When cubic AlZnRh2 in Fm-3m (uniaxial strain ∥ [001]: +2%, transverse dimensions constant) is calculated with r2SCAN, the computed band gap is 0.00 eV.
When tetragonal Ti4Zr4SiGe3 in I4mm is calculated with HSE06, the computed band gap is 0.00 eV.
When orthorhombic Zr3SiO in Cmcm is calculated with HSE06, the formation energy is -1.61 eV/atom.
When tetragonal CdZnRuTi3 in I4/mmm is calculated with r2SCAN-L, the density of states within about 0.4 eV of the Fermi level is 0.769 states/eV per atom.
We ran PBE0+SOC on rhombohedral BaRbF3 in R3c and found that its computed smallest direct gap is 8.226 eV, its shear modulus (Hill average) is 12.01 GPa, its Young's modulus (Hill average) is 31.86 GPa, its elastic constant C11 is 53.30 GPa, its elastic constant C12 is 29.01 GPa and its elastic constant C13 is 22.99 GPa.
We ran LDA on Cd6ZnTe7 in R3m and found that its formation energy is -0.37 eV/atom.
When 4H-SnS2 in P63mc (-1% (0001) biaxial strain) is calculated with r2SCAN+D3(BJ) (remark: without LO-TO splitting), the highest zone-center phonon is 372 cm-1. Experiment gives unstrained SnS2 (P-3m1) a highest zone-centre phonon of 339 cm⁻¹ (single crystal, room-temperature far-infrared reflectivity).
When monoclinic Al2Cu2SeS3 in C2 is calculated with HSE06, the lowest optical phonon at the zone centre (negative if imaginary) is 73.20 cm⁻¹.
We ran evGW0@r2SCAN on tetragonal Al2MnTe4 in I-42m (+3.38% shear deformation between [001] and [110]) and found that its computed band gap is 2.57 eV.
We ran HSE06 on Sr2ScNbO6 in Fm-3m and found that its volume is 13.2 Å³/atom.
We ran MACE-MPA-0 (machine-learned potential) on CdY2Ag in P4/mmm (+2.4% biaxial strain in the (001) plane, other dimensions held) and found that its energy relative to the unstrained cell is 11.19 meV/atom and its mean in-plane stress, positive in tension is 2.818 GPa.
We ran PBEsol on trigonal CdNa2STe in P3m1 (+1.12% shear deformation between [1-100] and [0001]) and found that its energy relative to the unstrained cell is 0.146 meV/atom and its shear stress is 0.163 GPa.